{"compound": "As2 Ga2 In1 Sb1", "space_group": "P3m1", "system": "Te incorporated on the Sb sublattice, 1 in 4", "method": "LDA", "lattice constant a [Å]": 4.202, "lattice constant c [Å]": 10.26, "mean distance from the doped site to its 4 nearest neighbours [Å]": 2.706, "change in volume per atom [%]": 1.302}
{"compound": "CoNiSi4", "space_group": "R-3m", "system": "Sn substituting for Si (10-fold site), 6.25% Sn", "method": "LDA", "lattice constant a [Å]": 3.794, "lattice constant c [Å]": 18.60, "mean distance from the doped site to its 10 nearest neighbours [Å]": 2.598, "change in volume per atom [%]": 3.396}
{"compound": "SnSb2Te4", "system": "In substituting for Sn in a sheet, 1 in 4", "method": "PBEsol", "lattice constant a [Å]": 4.290, "height between the outermost atoms [Å]": 10.98, "mean distance from the doped site to its 6 nearest neighbours [Å]": 3.079, "change in area per atom [%]": 0.042}
{"compound": "CuPt-type InGaP2", "system": "Si incorporated on the P sublattice (next to 3 Ga and 1 In), under +1.5% of biaxial strain in the (0001) plane ({111} on the underlying cubic axes), 1 in 14", "method": "PBE", "lattice constant a [Å]": 4.114, "lattice constant c [Å]": 19.84, "mean distance from the doped site to its 4 nearest neighbours [Å]": 2.500, "change in volume per atom [%]": 0.292}
{"compound": "Hf2CN", "space_group": "P-3m1", "system": "Bi substituting for Hf, 1 in 18", "method": "r²SCAN", "lattice constant a [Å]": 3.208, "lattice constant c [Å]": 5.546, "mean distance from the doped site to its 6 nearest neighbours [Å]": 2.475, "change in volume per atom [%]": 2.211}
{"compound": "Ga2 P1 Sb1", "space_group": "R3m", "system": "Cd incorporated on the Ga sublattice (next to 1 P and 3 Sb), 12.5% Cd", "method": "r²SCAN", "lattice constant a [Å]": 4.075, "lattice constant c [Å]": 20.70, "mean distance from the doped site to its 4 nearest neighbours [Å]": 2.627, "change in volume per atom [%]": 1.624}
{"compound": "Co2 Ge1 S2 Se1", "space_group": "P21", "method": "PBEsol", "lattice constant a [Å]": 5.514, "lattice constant b [Å]": 5.511, "lattice constant c [Å]": 5.524, "density [g/cm³]": 6.603, "mean distance to the nearest neighbour [Å]": 2.239, "β of the conventional cell [°]": 91.52}
{"compound": "lead aluminate", "space_group": "Ama2", "system": "Ga incorporated on the Al sublattice, 1 in 12", "method": "PBEsol", "lattice constant a [Å]": 8.474, "lattice constant b [Å]": 9.224, "lattice constant c [Å]": 5.107, "mean distance from the doped site to its 4 nearest neighbours [Å]": 1.839, "change in volume per atom [%]": 0.522}
{"compound": "Al4 C4 Th1", "space_group": "I4/m", "system": "Zn incorporated on the Al sublattice, 1 in 12", "method": "r²SCAN", "lattice constant a [Å]": 8.227, "lattice constant c [Å]": 3.345, "mean distance from the doped site to its 4 nearest neighbours [Å]": 2.125, "change in volume per atom [%]": 0.480}
{"compound": "ScInN2", "space_group": "R-3m", "method": "PBEsol", "lattice constant a [Å]": 3.252, "lattice constant c [Å]": 15.57}
{"compound": "N3 Na1 Si2", "space_group": "Cmc21", "method": "PBEsol", "lattice constant a [Å]": 9.487, "lattice constant b [Å]": 5.497, "lattice constant c [Å]": 4.877, "density [g/cm³]": 3.165, "mean distance to the nearest neighbour [Å]": 1.830, "mean distance from Na to its 5 nearest neighbours [Å]": 2.467, "experimental value": "a = 9.468, b = 5.502, c = 4.878 Å (293 K, powder X-ray diffraction, on the paper's own axes)"}
{"compound": "dicesium trisulfide", "space_group": "Cmc21", "system": "As incorporated on the S sublattice (7-fold site), 5.56% As", "method": "PBEsol", "lattice constant a [Å]": 7.603, "lattice constant b [Å]": 11.06, "lattice constant c [Å]": 7.977, "mean distance from the doped site to its nearest neighbour [Å]": 2.187, "change in volume per atom [%]": 1.781}
{"compound": "Ge3 Si1", "space_group": "P-6m2", "system": "In incorporated on the Si sublattice, 1 in 8", "method": "r²SCAN", "lattice constant a [Å]": 3.978, "lattice constant c [Å]": 13.09, "mean distance from the doped site to its 4 nearest neighbours [Å]": 2.555, "change in volume per atom [%]": 1.904}
{"compound": "Al3 Au1 La1", "space_group": "I4mm", "method": "r²SCAN", "lattice constant a [Å]": 4.371, "lattice constant c [Å]": 10.88, "experimental value": "a = 4.366 Å (295 K)"}
{"compound": "S3 Se3 Sn2 Ti1", "space_group": "P3m1", "method": "r2SCAN+D3(BJ)", "lattice constant a [Å]": 3.656, "lattice constant c [Å]": 18.06}
{"compound": "C1 Ca1 Na4 S1", "space_group": "P-6m2", "method": "PBEsol", "lattice constant a [Å]": 4.491, "lattice constant c [Å]": 8.601}